Calculations on C6H8P2O4 (P21/c) with M06-SX yield a calculated energy gap of 3.20 eV.
Calculations on VMo2 (P21/m) with RPA@r2SCAN yield an energy difference ΔE with respect to the I4/mmm phase of 11.15 meV per atom.
Calculations on monoclinic intermetallic FeMn$_{2}$Ni (P2/m) with r2SCAN yield an average DOS within approximately ±0.2 eV of the Fermi level of 1.225 states/eV per atom, an average v$_{F}$ of 2.290 10⁵ m/s, a spin polarization P close to the Fermi level of 1.12 % and a maximum spin magnetic moment on a single atom of 2.803 μB.
With PBEsol, we obtain for Pd2NiIn4 (R-3m) a lowest Γ-point phonon frequency excluding acoustic modes (imaginary reported as negative) of 74.10 cm^-1.
With HSE06, we obtain for tetragonal ordered MgS$_{0.5}$Te$_{0.5}$ (I-42d) a volume of 27.6 A^3/atom.
With HISS, we obtain for rhombohedral Hf$_{5}$C$_{4}$O (R-3m) a volume of 12.3 A^3/atom.
Calculations on triclinic Cd$_{3}$STe$_{2}$ (P1) (fixed Hg$_{3}$STe$_{2}$ cell) with WC yield a calculated energy gap of 0.00 eV.
With PBEsol, we obtain for YTiZr6 (P-6m2) a ΔE$_{f}$ of 0.07 eV/atom.
Calculations on tetragonal PbFBr (P4/nmm) with RPA@r2SCAN yield a ΔE$_{f}$ of -1.84 eV/atom.
Calculations on monoclinic Mg$_{2}$BaSi$_{2}$O$_{7}$ (C2/c) (-2% strain applied along the [100] axis) with r2SCAN yield a lowest Γ-point phonon frequency excluding acoustic modes (imaginary reported as negative) of 56.93 cm^-1, a mean high-frequency relative permittivity of 2.758 and a directionally averaged long-wavelength refractive index of 1.661.
With r2SCAN, we obtain for PdNi6Au3Sn2 (P-3m1) an average DOS within approximately ±0.4 eV of the Fermi level of 0.710 states/eV per atom.
With r2SCAN, we obtain for Ba3MnSb2O6 (P-3m1) an average DOS within approximately ±0.4 eV of the Fermi level of 0.187 states/eV per atom, a spin polarization P close to the Fermi level of 22.16 % and a maximum spin magnetic moment on a single atom of 4.383 μB.
With r2SCAN, we obtain for Nb2SSeTe2 (P3m1) (+0.5% biaxial strain in the (0001) plane) a calculated energy gap of 0.00 eV.
Calculations on Pb4H6Cl10Si4 (P-1) with r2SCAN+D3(BJ) yield a lowest Γ-point phonon frequency excluding acoustic modes (imaginary reported as negative) of 23.49 cm^-1.
Calculations on trigonal barium hafnium manganese oxide Ba$_{3}$HfMn$_{2}$O$_{9}$ (P-3m1) (shear strain of +4.5% between the [0001] and [11-20] directions) with r2SCAN (remark: doubtful) yield a calculated E$_{g}$^dir of 1.679 eV.
With r2SCAN, we obtain for V2GaC (P63/mmc) (-2.4% biaxial strain in the (10-10) plane) a lattice parameter c of 12.48 Å, a crystallographic density D$_{x}$ of 6.689 g/cm3, a nearest-neighbor distance averaged over all atoms of 2.149 Å, a shortest V–X distance (X in the first shell) of 1.987 Å, a maximum first-shell V–neighbour separation r$_{max}$ of 2.020 Å and an out-of-plane strain normal to (10-10) of 1.549 %. As measured, unstrained V2GaC (P63/mmc) has a = 2.937, c = 12.875 Å (295 K, powder XRD) and a density of 6.39 g/cm³ (theoretical density from lattice parameters).
With r2SCAN, we obtain for monoclinic ordered CuGa$_{0.5}$Al$_{0.5}$SSe (C2) a hole effective mass m$_{h}$* harmonically averaged over directions of 0.521 m₀.
With MACE-MPA-0 (machine-learned potential), we obtain for tetragonal lanthanum gadolinium bismuth oxide LaGdBiO$_{2}$ (P4/mmm) a ΔE$_{f}$ of -2.77 eV/atom.
With HSE12s, we obtain for hexagonal cobalt rhenium arsenide CoReAs$_{2}$ (P6$_{3}$/mmc) (remark: doubtful: it relaxed to a cell whose proportions differ from the given one's by over 8%) a lowest Γ-point phonon frequency excluding acoustic modes (imaginary reported as negative) of 83.73 cm^-1.
Calculations on rhombohedral ordered Hg$_{0.8}$Zn$_{0.2}$Se$_{0.4}$Te$_{0.6}$ (R3m) with r2SCAN yield a ΔE$_{f}$ of -0.26 eV/atom.
Calculations on tetragonal intermetallic MnCd$_{2}$ (P4/mmm) with r2SCAN (remark: not the ground state) yield a volume of 22.6 A^3/atom.
Calculations on orthorhombic C$_{2}$Cl$_{4}$N$_{3}$P (Cmcm) (-1% strain applied along the [001] axis) with rVV10 yield a hole effective mass m$_{h}$* harmonically averaged over directions of 1.696 m₀, a ΔE vs. the undeformed cell of 0.237 meV per atom and a uniaxial stress σ (positive in tension) of -0.413 GPa.
With LC-ωPBE, we obtain for tetragonal intermetallic Hf$_{2}$RuNiBi$_{2}$ (I-42d) (remark: without LO-TO splitting) a highest Γ-point phonon frequency of 253 cm^-1.
With r2SCAN, we obtain for rhombohedral ordered Cd$_{0.6}$Hg$_{0.4}$S$_{0.2}$Te$_{0.8}$ (R3m) a stiffness matrix element C33 of 70.64 GPa, a stiffness matrix element C44 of 12.00 GPa, a Poisson's ratio ν$_{H}$ in the Hill approximation of 0.351, a longitudinal sound velocity v$_{l}$ (polycrystalline) of 3.101 km/s, an isotropic aggregate V$_{S}$ of 1.486 km/s and a θ$_{D}$ from the mean sound velocity of 154.6 K.